Formula	Space group	Case	Theory	Remark	Result	observed
A15 Nb3Ge	-	-	DFT-r2SCAN	-	average volume per atom 17.0 Å³/atom	volume 17.25 Å³/atom (diffraction)
hexagonal NiGdP	P63/mmc	-	DFT-r2SCAN	-	bulk modulus K 128 GPa	-
tetragonal Ni2BaGeP	P4/nmm	-	DFT-r2SCAN	-	average volume per atom 19.4 Å³/atom	-
CeCoIn5	P4/mmm	-	DFT-r2SCAN	-	average volume per atom 23.0 Å³/atom	volume 22.80 Å³/atom (diffraction)
rhombohedral Cd2LaCsS4	R-3m	-	r²SCAN+rVV10	-	total magnetic moment per atom 0.00 μB/atom	-
tetragonal Fe2Sr3O5Cl2	I4/mmm	-	r²SCAN linear response	-	width of the magnon spectrum calculated by linear response 128 meV; θCW (linear response) -1181 K; spin-wave velocity (linear response) 46.1 km s⁻¹	-
hexagonal AuBaAs	P63/mmc	-	DFT-r2SCAN	-	average volume per atom 27.6 Å³/atom	-
tetragonal HgMgCs2F6	P4/mmm	-	r²SCAN+rVV10	-	E_f -2.90 eV/atom	-
cubic BeCs2F4	Fd-3m	-	DFT-PBE	-	calculated density 4.11 g/cm3; energy above the convex hull of competing phases 204 meV atom⁻¹; E_coh 4.25 eV/atom	-
zircon-type CrYO4	-	-	PET-OMat, quasi-harmonic to first order (on a structure that the potential relaxed and DFT didn't)	-	direction-averaged linear CTE at 300 K (MLIP) 4.9 ×10⁻⁶ K⁻¹; average coefficient of linear thermal expansion between 300 and 1000 K from a machine-learned interatomic potential 6.0 ×10⁻⁶ K⁻¹; average Grüneisen parameter at 300 K from a machine-learning potential 0.72; a-axis CTE at 300 K (MLIP) 2.5 ×10⁻⁶ K⁻¹; coefficient of thermal expansion in the b direction at 300 K calculated with a machine learning interatomic potential 2.5 ×10⁻⁶ K⁻¹; αc (300 K, MLIP) 9.7 ×10⁻⁶ K⁻¹	-
LaCo8BeSi4	I4/mcm	-	DFT-r2SCAN	-	calculated density 7.18 g/cm3; E_coh 5.01 eV/atom; DOS at the Fermi level 0.618 per eV per atom	-
TiFeSb	F-43m	no spin	r²SCAN+rVV10	-	calculated density 7.39 g/cm3; E_coh 4.44 eV/atom; DOS at the Fermi level 2.188 per eV per atom	-
rhombohedral ZnEuPBr	R-3m	-	r²SCAN+rVV10	the magnetic order is undecided	largest atom-resolved magnetic moment 6.81 Bohr magnetons; magnetization 0.83 T; unsigned degree of spin polarisation at EF 91 %; energy gain of the FM state over the most stable alternative spin configuration 0.0 meV per magnetic atom	-
monoclinic Pb4Ba5Ra3	Pm	-	r²SCAN+rVV10, under hydrostatic pressure	-	bulk modulus K under hydrostatic loading 19 GPa	-
cubic Be2Re	Fd-3m	-	DFT-PBE	-	E_f -0.36 eV/atom	-
monoclinic TlCsSiO4	Cc	-	DFT-PBE	-	E_f -1.79 eV/atom	-
natisite-type TiLi2SiO5	-	gap: G0W0	the Bethe-Salpeter equation (on r²SCAN's bands, from G0W0's gap)	-	theoretical energy of the lowest optically active exciton (with Eg from G0W0) 5.57 eV	-
hexagonal AlInZn2O5	P63mc	-	DFT-r2SCAN	-	average volume per atom 11.3 Å³/atom	-
Bi2Te2Se	R-3m	-	HSE06+D3	-	E_f -0.33 eV/atom	formation enthalpy -102 kJ/mol (at 298 K, by electromotive force measurements)
orthorhombic BiBaO2I	Cmcm	-	r²SCAN+rVV10	-	average volume per atom 24.8 Å³/atom	volume 24.69 Å³/atom (diffraction)
cubic Rh2PaLu	Fm-3m	-	DFT-r2SCAN	-	total magnetic moment per atom 0.04 μB/atom	-
RaBa(CO3)2	R3m	-	DFT-r2SCAN	-	E_f -2.40 eV/atom	-
hexagonal Mo3W3Rb2Te6	P-6	-	DFT-r2SCAN	-	average volume per atom 28.8 Å³/atom	-
(H3O)CoBr3	R3c	element: Co	PBEsol+U+V (U and V by linear response)	-	largest atomic magnetic moment from PBEsol+U+V 2.67 Bohr magnetons	-
CsLuTe2	P63/mmc	-	r²SCAN+rVV10	-	average volume per atom 37.3 Å³/atom	-
cubic RhAuRb2Br6	Fm-3m	-	DFT-HSE06	-	theoretical electronic band gap 0.44 eV	-
trigonal Zn3SmK4	P-3m1	-	DFT-r2SCAN	4f moments left out	total magnetic moment per atom 0.00 μB/atom	-
Ruddlesden-Popper Al2Gd2SrO7	-	-	r²SCANh	-	E_f -3.53 eV/atom	-
Th3C4N2	C2/m	-	DFT-r2SCAN	-	shear elastic modulus 53 GPa; modulus of elasticity 140 GPa	-
tetragonal NbLuBa2O6	I4/m	-	DFT-HSE06	-	theoretical electronic band gap 4.64 eV	-
monoclinic SnCdFr2Po4	C2	-	DFT-r2SCAN	-	total magnetic moment per atom 0.00 μB/atom	-
Ni2P2O7	C2/m	-	r²SCAN+rVV10	-	average volume per atom 10.3 Å³/atom	Ni2P2O7 (P21/c): volume 10.68 Å³/atom (diffraction)